polar orthorhombic (Pca21) ZrO2 with Ti on 12.5% of the cation sites, (001) film, 0% biaxial strain, one Zr28Ti4O64 SQS; r²SCAN+rVV10 (remark: not checked against measurements); lattice constant a: 5.260 Å; lattice constant b: 5.017 Å; lattice constant c: 5.057 Å
polar orthorhombic (Pca21) HfO2 with 12.5% Si on the cation sites, the dopants filling adjacent cation planes in turn, normal to the a axis, Hf28Si4O64 supercell, cell shape and volume relaxed to zero stress; HSE06 hybrid DFT (remark: not checked against measurements); lattice constant a: 5.192 Å; lattice constant b: 4.986 Å; lattice constant c: 5.038 Å
wurtzite-type AlN with magnesium substituted on 16.7% and titanium on 16.7% of the cation sites, (0001) film, +1% biaxial strain, one Al32Mg8Ti8N48 SQS; r2SCAN meta-GGA (remark: not checked against measurements); lattice constant a: 3.221 Å; lattice constant c: 4.968 Å
wurtzite Al0.67Sc0.33N with Ga on 8.33% of the cation sites, (0001) film at -3% biaxial strain, one quasi-random Al28Sc16Ga4N48 cell; DFT-LDA (remark: not checked against measurements); lattice constant a: 3.150 Å; lattice constant c: 5.138 Å
cubic Rh in Fm-3m, isobaric, 8 GPa hydrostatic pressure; DFT (PBEsol); lattice constant a: 3.748 Å; vs experiment: Rh (fcc, Fm-3m) at ambient pressure: a = 3.803 Å (293 K)
layered hexagonal AlN alloyed with Zn and Hf (12.5% and 12.5% of the cation sublattice, respectively), flat layers imposed, cell and ions relaxed to zero stress, single Al36Zn6Hf6N48 SQS cell; DFT (PBEsol) (remark: not checked against measurements); lattice constant a: 3.371 Å; lattice constant c: 4.290 Å
perovskite BaTiO3 with 1 Ga and 1 Nb both substituting for Ti per 8 formula units, most favorable arrangement found, cell and ions relaxed, space group Cm (No. 8), referred to pseudo-cubic axes a ≤ b ≤ c; r²SCAN+rVV10 (remark: not checked against measurements); lattice constant a: 4.001 Å; lattice constant b: 4.001 Å; lattice constant c: 4.028 Å; volume per formula unit: 64.47 Å³; mean bond angle at the anions that join octahedra: 174.5 degrees; largest deviation of a cell angle from 90°: 0.1 degrees
wurtzite-type AlN with magnesium substituted on 8.33% and germanium on 8.33% of the cation sites, cell and ions relaxed to zero stress, single Al40Mg4Ge4N48 SQS cell; HSE06 hybrid DFT (remark: not checked against measurements); lattice constant a: 3.126 Å; lattice constant c: 5.006 Å
YB2C2 in P4/mbm; r2SCAN meta-GGA; lattice constant a: 5.335 Å; lattice constant c: 3.581 Å; vs experiment: a = 5.351, c = 3.561 Å (powder X-ray diffraction)
GaN in the flat-layer P6_3/mmc-type hexagonal structure (planarity imposed), 58.3% of cation sites occupied by Sc, cell and ions relaxed to zero stress, single Sc28Ga20N48 SQS cell; r2SCAN meta-GGA; lattice constant a: 3.558 Å; lattice constant c: 4.513 Å
B1-phase AlN with Cr occupying 8.33% of cation sites, cell and ions relaxed to zero stress, single Al44Cr4N48 SQS cell; DFT-LDA (remark: not checked against measurements; an electronic state is unsure); lattice constant a: 4.019 Å
gallium-doped TiO2 anatase with interstitial hydrogen (1 Ga in place of Ti and 1 H_int in 16 formula units), lowest in energy of the arrangements tried, cell shape and volume relaxed, space group P1, parent anatase cell axes with a ≤ b; r²SCAN+rVV10 (remark: not checked against measurements); lattice constant a: 3.774 Å; lattice constant b: 3.780 Å; lattice constant c: 9.546 Å; volume per formula unit: 34.04 Å³; largest deviation of a cell angle from 90°: 0.1 degrees
C40 TaSi2 in P6222; r2SCAN meta-GGA; lattice constant a: 4.777 Å; lattice constant c: 6.557 Å; vs experiment: a = 4.778, c = 6.558 Å (CrSi2 type)
layered hexagonal (held flat) Al0.75Sc0.25N with Ga on 33.3% of the cation sites, stress-free, one quasi-random Al20Ga16Sc12N48 cell; DFT (PBEsol); lattice constant a: 3.410 Å; lattice constant c: 4.379 Å
zb-Al0.75Sc0.25N:O (12.5% of anion sites) with compensating cation vacancies (4.17% of cation sites), cell and ions relaxed to zero stress, single Al34Sc12N42O6 SQS cell; r2SCAN meta-GGA (remark: not checked against measurements); lattice constant a: 4.493 Å
perovskite KNbO3, (001) film at +1% biaxial strain, space group Amm2, pseudocubic axes a ≤ b; DFT-LDA (remark: not checked against measurements); lattice constant a: 4.004 Å; lattice constant b: 4.004 Å; lattice constant c: 3.927 Å; volume per formula unit: 62.96 Å³; mean bond angle at the anions that join octahedra: 172.5 degrees
perovskite SrTiO3 with 1 Hf for Ti in 4 formula units, (111) film clamped to the lattice of SrRuO3, space group P1, pseudocubic axes a ≤ b ≤ c; DFT (PBEsol) (remark: not checked against measurements; for one orientation of the dopants); lattice constant a: 3.907 Å; lattice constant b: 3.917 Å; lattice constant c: 3.948 Å; volume per formula unit: 60.40 Å³; mean bond angle at the anions that join octahedra: 166.0 degrees; largest deviation of a cell angle from 90°: 0.9 degrees
zinc blende GaN with Sc on 20.8% of the cation sites, stress-free, one quasi-random Ga38Sc10N48 cell; r²SCAN+rVV10; lattice constant a: 4.568 Å
zinc blende ZnO doped with 25% Cd on the cation sites, cell and ions relaxed to zero stress, single Zn36Cd12O48 SQS cell; r2SCAN meta-GGA (remark: not checked against measurements); lattice constant a: 4.675 Å
wz-GaN with a cation-site Er concentration of 33.3%, cell and ions relaxed to zero stress, single Ga32Er16N48 SQS cell; HSE06 hybrid DFT (remark: not checked against measurements); lattice constant a: 3.394 Å; lattice constant c: 5.304 Å
rocksalt-structured GaN with 4.17% of its cation sites taken by Mg and 4.17% by Si, cell and ions relaxed to zero stress, single Ga44Mg2Si2N48 SQS cell; DFT (PBEsol) (remark: not checked against measurements); lattice constant a: 4.213 Å
polar orthorhombic (Pca21) ZrO2 with Al on 12.5% of the cation sites and compensating vacancies on 3.12% of the O sites, stress-free, one quasi-random Zr28Al4O62 cell; DFT-LDA (remark: not checked against measurements; the polar phase is strongly distorted); lattice constant a: 5.170 Å; lattice constant b: 4.984 Å; lattice constant c: 5.010 Å
wurtzite-type GaN with zinc substituted on 4.17% and titanium on 4.17% of the cation sites, cell and ions relaxed to zero stress, single Ga44Zn2Ti2N48 SQS cell; r²SCAN+rVV10 (remark: not checked against measurements); lattice constant a: 3.185 Å; lattice constant c: 5.177 Å
polar orthorhombic ZrO2 (space group 29) with cation-site Gd at 6.25% and compensating O vacancies on 1.56% of the O sublattice, (001) film, -1% biaxial strain, one Zr30Gd2O63 SQS; DFT (PBEsol) (remark: not checked against measurements); lattice constant a: 5.210 Å; lattice constant b: 5.026 Å; lattice constant c: 5.147 Å